First-principles data

Within r²SCAN+rVV10, from the optical spectrum, Zr2Al4C5 (space group R-3m) is found to have a Drude plasma frequency of 2.38 eV.

monoclinic CsPbClF2 (space group #8) was studied in r²SCAN+rVV10, where its computed Eg equals 3.83 eV.

Within r²SCAN+rVV10, tetragonal Ca3H4Br2 (space group #139) is found to have a volume per atom of 17.2 Å^3/atom.

Within HSE06, tetragonal Cs2PdAuCl5 (space group #123) is found to have a computed Eg of 1.82 eV.

cubic Li2PbBi (space group #225) was studied in r²SCAN+rVV10, where its net magnetization equals 0.00 Bohr magnetons per atom.

Within HSE06, ilmenite-type MgGeO3 (space group R-3) is found to have a computed Eg of 5.94 eV. In the lab, MgGeO3 (Pbca) shows an optical gap of 5.68 eV (polycrystal, 295 K, diffuse reflectance).

monoclinic KVBr6 (space group #15) was studied in r2SCAN, where its E_form equals -1.06 eV atom⁻¹.

Within r²SCAN+rVV10, Tl2WO4 (space group F-43m) is found to have a volume per atom of 18.8 Å^3/atom.

Within r2SCAN, monoclinic Hg2MoO4·H2O (space group #4) is found to have a volume per atom of 15.6 Å^3/atom.

Mg3Ti4C3O4 (space group R-3m) was studied in PBEsol, where its E_form equals -1.98 eV atom⁻¹.

Within r2SCAN, tetragonal Ba5Ge3 (space group #140) is found to have a transport spin polarization (negative if minority spins dominate) of 0.0 %, a smallest unscreened plasma frequency for any polarisation direction of 0.85 eV, a largest principal plasma frequency of 1.50 eV, a ρ × λ of 92.6 10⁻¹⁶ Ω m², a resistivity–mean free path product along the most favorable axis of 74.0 10⁻¹⁶ Ω m² and a resistivity scaling figure of merit ρ0 × λ (worst axis) of 186.6 10⁻¹⁶ Ω m².

orthorhombic SrSbS2Cl (space group #62) was studied in r2SCAN, where its net magnetization equals 0.00 Bohr magnetons per atom.